| Compound | Space group | System | observed | Functional | Remark | E_f [eV/atom] |
|---|---|---|---|---|---|---|
| Ru2TeSe3 | P21 | - | - | PET-OMat-S (machine-learned potential) | - | -0.36 |
| NbMoN₂ | P6̄m2, No. 187 | - | - | PET-OMat-S (machine-learned potential) | - | -0.61 |
| SnPtS₂Se₂ | P2/m, No. 10 | - | - | MACE-MPA-0+D3(BJ) (machine-learned potential) | - | -0.46 |
| InGaSe₂ | R3m, No. 160 | two-dimensional (2D) nanosheet, 1-layer | - | PET-OMat-S+D3(BJ) (machine-learned potential) | - | -0.44 |
| WAlN₂ | P3m1, No. 156 | - | - | optB86b-vdW | doubtful: it includes the strain energy of another functional's geometry | -0.77 |
| Na2SeO4 | Fddd | - | formation enthalpy = -258 kcal/mol (298 K) | r2SCAN meta-GGA | - | -1.49 |
| Ge₂Sc₃SbSe₄Te₄ | C222, No. 21 | - | - | DFT (PBE) | - | -0.73 |
| BiAsF₁₀ | P4/m, No. 83 | - | - | r2SCAN+D3(BJ) | doubtful: it includes the strain energy of another functional's geometry | -2.02 |
| In3BN4 | P-43m | - | - | PET-MAD-S 1.6 (machine-learned potential) | - | -0.10 |
| zinc-blende GaSb | F-43m | - | formation enthalpy = -41.9 kJ/mol | rSCAN | doubtful: it includes the strain energy of another functional's geometry | -0.24 |
| CuSnO₂ | P4mm, No. 99 | - | - | DFT-LDA | doubtful: it relaxed to a cell whose proportions differ from the given one's by over 8% | -1.02 |
| VCrBr6 | - | sheet | - | DFT (PBEsol) | - | -0.97 |
| MoSiC2 | P3m1 | - | - | r2SCAN+rVV10 | doubtful: it includes the strain energy of another functional's geometry | 0.14 |
| CeLaH₄ | R3̄m, No. 166 | - | - | PET-OMat-S (machine-learned potential) | - | -0.59 |
| GeBi₂SeTe₃ | R3m, No. 160 | two-dimensional (2D) nanosheet, 1-layer | - | PET-OMat-S (machine-learned potential) | doubtful: it includes the strain energy of another functional's geometry | 0.03 |
| B1 ZnO | - | - | ZnO (zincite, P63mc): formation enthalpy = -83.7 kcal/mol (298 K) | MS2 | doubtful: it includes the strain energy of another functional's geometry | -1.37 |
| Ga₂TeSe | R3m, No. 160 | two-dimensional (2D) nanosheet, 1-layer | - | PET-OMat-S+D3(BJ) (machine-learned potential) | - | -0.34 |
| InAlO₃ | Cm, No. 8 | - | - | SevenNet-0 (machine-learned potential) | - | -2.18 |
| W₃MoSe₈ | Pm, No. 6 | - | - | r2SCAN meta-GGA | doubtful: it includes the strain energy of another functional's geometry | -0.54 |
| β-InSe | P63/mmc | - | InSe (phase not stated): formation enthalpy = -118 kJ/mol (powder, 298.15 K, uncertainty 13 kJ/mol, auxiliary data not documented, oxygen combustion calorimetry) | rVV10 | - | -0.48 |
| PbCd₂SeTe₂ | Cm, No. 8 | - | - | LAK | doubtful: it includes the strain energy of another functional's geometry | -0.57 |
| Ti₄Si₃Ge | Fmmm, No. 69 | - | - | DFT (PBEsol) | - | -0.59 |
| Hg₂Mg₃Zn₃S₄Se₄ | P1, No. 1 | - | - | PBEsol+D3(BJ) | doubtful: it includes the strain energy of another functional's geometry | -0.79 |
| CoAg₃ | Pm3̄m, No. 221 | - | - | WC | doubtful: it includes the strain energy of another functional's geometry | 0.39 |